Simulation summary

WHfC2 in P-6m2, no. 187; revTPSS (remark: doubtful: it includes the strain energy of another functional's geometry); energy of formation -0.31 eV/atom
ZrHfC in R3m, no. 160; LDA; energy of formation -0.73 eV/atom
ZrTaSi in Ima2, no. 46; r²SCAN; energy of formation -0.68 eV/atom
AgBiS2 in R-3m; r²SCAN+D4 (remark: doubtful: it includes the strain energy of another functional's geometry); energy of formation -0.37 eV/atom; vs lab value: AgBiS2 (phase not stated): formation enthalpy -118.6 kJ/mol (298 K, EMF)
TaWN in P3m1, no. 156; GGA-PBEsol; energy of formation -0.46 eV/atom
antiperovskite MgCNi3; GGA-PBEsol; energy of formation -0.17 eV/atom
zinc-blende ZnSe in F-43m, no. 216; PBE+D3; energy of formation -0.70 eV/atom; vs lab value: formation enthalpy -0.8499 eV/atom (experimental value from handbooks)
WTaC in R3m, no. 160; SevenNet-l3i5 (machine-learned potential); energy of formation -0.24 eV/atom
stishovite (silica) in P42/mnm, no. 136; revPBE+D3(BJ); energy of formation -2.66 eV/atom; vs lab value: formation enthalpy -874.4 kJ/mol (stishovite, 298 K)
Ga2BAs2Sb in I-4m2, no. 119; GGA-PBEsol; energy of formation 0.08 eV/atom
rock-salt SrSe in Fm-3m; r²SCAN+D3(BJ); energy of formation -2.41 eV/atom; vs lab value: formation enthalpy -385.8 kJ/mol (298 K)
Ga3AlP4 in P-4m2, no. 115; GGA-PBEsol; energy of formation -0.45 eV/atom
TiTaW2 in P4/mmm, no. 123; GGA-PBE; energy of formation 0.00 eV/atom
HfZrCN in P4/mmm, no. 123; SevenNet-0 (machine-learned potential); energy of formation -1.39 eV/atom
rubidium hexachloroplumbate in Fm-3m, no. 225; GGA-PBE (remark: doubtful: it includes the strain energy of another functional's geometry); energy of formation -1.34 eV/atom; vs lab value: formation enthalpy -1293 kJ/mol, or -1.489 eV/atom (single crystal, 298 K)
Al4As3P in P-43m, no. 215; GGA-PBEsol; energy of formation -0.47 eV/atom
VAlN2 in P-4m2; optB88-vdW (remark: doubtful: it includes the strain energy of another functional's geometry); energy of formation -1.12 eV/atom
TlBiTeSe in C2/m, no. 12; GGA-PBE; energy of formation -0.37 eV/atom
theta-TaN in P-6m2; LDA; energy of formation -1.57 eV/atom; vs lab value: TaN (phase not stated): formation enthalpy -252.3 kJ/mol (298 K)
CaCSe3 in R-3c, no. 167; MACE-MPA-0 (machine-learned potential) (remark: doubtful: it relaxed to a cell whose proportions differ from the given one's by over 8%); energy of formation -0.35 eV/atom
SnSi7 in P-43m; GGA-PBEsol; energy of formation 0.07 eV/atom
Hf2CP in R3m, no. 160; SevenNet-0 (machine-learned potential); energy of formation -0.56 eV/atom
MgCd2Te3 in P3m1, no. 156; GGA-PBEsol; energy of formation -0.52 eV/atom
MgAl2O4 spinel in Fd-3m; GGA-PBE; energy of formation -2.95 eV/atom; vs lab value: formation enthalpy -2299.1 kJ/mol (spinel, 298.15 K, about 15% inversion)
NbVN2 in P-6m2, no. 187; rVV10; energy of formation -1.15 eV/atom
CaZnSe2 in P3m1, no. 156; GGA-PBEsol; energy of formation -1.09 eV/atom
zinc-blende cadmium selenide; GGA-PBE; energy of formation -0.63 eV/atom; vs lab value: CdSe (hexagonal, P63mc): formation enthalpy -136 kJ/mol, or -0.705 eV/atom
A15 V3Ge in Pm-3n, no. 223; TPSS (remark: doubtful: it includes the strain energy of another functional's geometry); energy of formation -0.38 eV/atom; vs lab value: formation enthalpy -0.3659 eV/atom (cubic, 298 K)
hexagonal cadmium sulphide; GGA-PBEsol; energy of formation -0.62 eV/atom; vs lab value: formation enthalpy -161.9 kJ/mol, or -0.839 eV/atom (hexagonal)
scheelite strontium tungstate in I41/a, no. 88; r²SCAN (remark: doubtful: it includes the strain energy of another functional's geometry); energy of formation -2.90 eV/atom; vs lab value: formation enthalpy -1621.3 kJ/mol (298 K)
HfTiC in R3m; GGA-PBEsol; energy of formation -0.69 eV/atom
TiWAlC in P63mc; WC; energy of formation -0.54 eV/atom